{"compound": "ZrGaZnN₃", "space_group": "R3m", "method": "r2SCAN+rVV10", "mean atomic volume [Å3/atom]": 11.9}
{"compound": "NaTl2InF6", "space_group": "Fm-3m", "method": "r²SCAN", "mean atomic volume [Å3/atom]": 16.2}
{"compound": "TiFe₂Cl₆", "space_group": "C2/m", "method": "r2SCAN+U+rVV10", "calculated smallest direct band-gap energy E_g,dir [eV]": 1.43}
{"compound": "Ta₄ScN₅", "space_group": "I4/m", "method": "r²SCAN", "mean atomic volume [Å3/atom]": 10.7}
{"compound": "Pt3Bi", "space_group": "Pm-3m", "method": "r²SCAN", "net spin moment [Bohr magnetons per atom]": 0.00}
{"compound": "ZrVSe4", "space_group": "P2/m", "method": "r²SCAN", "mass per unit volume [g cm⁻³]": 5.26, "decomposition energy (negative if stable) [meV atom⁻¹]": 73, "cohesive energy of the solid [eV/atom]": 4.57, "DOS at the Fermi level [per eV per atom]": 0.25}
{"compound": "CoHfGe", "space_group": "Pnma", "system": "nonmagnetic calculation", "method": "r²SCAN", "B_0 [GPa]": 178}
{"compound": "SiPH6I", "space_group": "Cm", "method": "r2SCAN+D4", "mean atomic volume [Å3/atom]": 16.6}
{"compound": "Cr₃Li₄F₁₂", "space_group": "C2", "method": "r2SCAN+U", "remark": "the magnetic order is undecided", "maximum local magnetic moment [μB]": 3.15, "volume magnetization μ_0M [T]": 0.60, "energy change from FM to the most stable non-FM ordering [meV per magnetic atom]": 0.0}
{"compound": "Pr₂O₄", "space_group": "C2/c", "method": "r²SCAN", "mean atomic volume [Å3/atom]": 15.1, "lab value": "Pr2O4 (Fm-3m): volume 13.08 Å³/atom (diffraction)"}
{"compound": "BiCoU₂Sb₃", "space_group": "P4̄m2", "method": "r2SCAN+rVV10", "mass per unit volume [g cm⁻³]": 10.43, "decomposition energy (negative if stable) [meV atom⁻¹]": 6, "cohesive energy of the solid [eV/atom]": 4.43, "DOS at the Fermi level [per eV per atom]": 0.71}
{"compound": "VMnF₄", "space_group": "P2", "method": "r2SCAN+U", "maximum local magnetic moment [μB]": 4.30, "volume magnetization μ_0M [T]": 0.10, "energy change from FM to the most stable non-FM ordering [meV per magnetic atom]": -34.9}
{"compound": "MoCeCaO₆", "space_group": "P1̄", "method": "r2SCAN+U", "calculated smallest direct band-gap energy E_g,dir [eV]": 2.10}
{"compound": "SnNiCu₂O₄", "space_group": "P2/m", "method": "r2SCAN+U", "maximum local magnetic moment [μB]": 1.69, "volume magnetization μ_0M [T]": 0.00, "energy change from FM to the most stable non-FM ordering [meV per magnetic atom]": -4}
{"compound": "Au₃Cs₅TeO₃", "space_group": "P3̄m1", "method": "HSE06 under pressure (with r2SCAN's cells and pressures)", "dE_g/d ln V of the lowest direct gap (HSE06) [eV]": 2.08}
{"compound": "PbBaF₄", "space_group": "P4/nmm", "method": "HSE06+D3", "net spin moment [Bohr magnetons per atom]": 0.00}
{"compound": "CuNiTi₂", "space_group": "Pmma", "method": "GGA-PBE", "mean atomic volume [Å3/atom]": 13.9}
{"compound": "tantalum tetrachloride", "space_group": "C2/m", "method": "r2SCAN+rVV10", "mean atomic volume [Å3/atom]": 24.2, "lab value": "volume 24.57 Å³/atom (diffraction)"}
{"compound": "MoNbZrB₆", "space_group": "R3̄m", "method": "GGA-PBE", "calculated energy gap [eV]": 0.00}
{"compound": "MoMn₂Na₂N₄", "space_group": "I4̄2m", "method": "HSE", "calculated smallest direct band-gap energy E_g,dir [eV]": 2.18}
{"compound": "CaIBr", "space_group": "I4/m", "method": "r²SCAN", "net spin moment [Bohr magnetons per atom]": 0.00}
{"compound": "MnLi₅N₄", "space_group": "Pmmn", "system": "compare: mixture", "method": "GGA-PBEsol", "volume calculated with the PBEsol functional [Å3/atom]": 9.72, "formation energy calculated with the PBEsol functional [eV/atom]": -0.580}
{"compound": "cubic cesium sodium iron chloride", "method": "r2SCAN+U+rVV10", "net spin moment [Bohr magnetons per atom]": 0.00}
{"compound": "B₃P₃N₈", "space_group": "P6̄", "method": "GGA-PBE", "ΔH_f [eV/atom]": -0.51}
{"compound": "Sn₂Ti₅Si", "space_group": "I4/mcm", "method": "GGA-PBEsol", "mean atomic volume [Å3/atom]": 17.0}
{"compound": "Ta₂SrCs₂O₇", "space_group": "I4/mmm", "method": "r²SCAN", "shear modulus G [GPa]": 48, "modulus of elasticity in tension [GPa]": 117}
{"compound": "Bi₄MgDy₃", "space_group": "R3m", "method": "r²SCAN", "Dy d-state contribution to the DOS at the Fermi level [per eV per Dy atom]": 0.21}
{"compound": "Bi2FeAlO6", "space_group": "Pc", "method": "r2SCAN+U", "mean atomic volume [Å3/atom]": 11.9}
{"compound": "Ba2FeSnO6", "space_group": "I4mm", "method": "r²SCAN", "maximum local magnetic moment [μB]": 3.12, "volume magnetization μ_0M [T]": 0.35, "energy change from FM to the most stable non-FM ordering [meV per magnetic atom]": 7.3}
{"compound": "BiPdLa", "space_group": "F4̄3m", "method": "GGA-PBE", "ΔH_f [eV/atom]": -0.99}
{"compound": "CuScF6", "space_group": "P21/c", "method": "GGA-PBE", "mean atomic volume [Å3/atom]": 14.8}
{"compound": "MnCoCs₂F₆", "space_group": "Fm3̄m", "method": "r2SCAN+rVV10", "splitting between majority- and minority-spin CBMs [eV]": 2.15}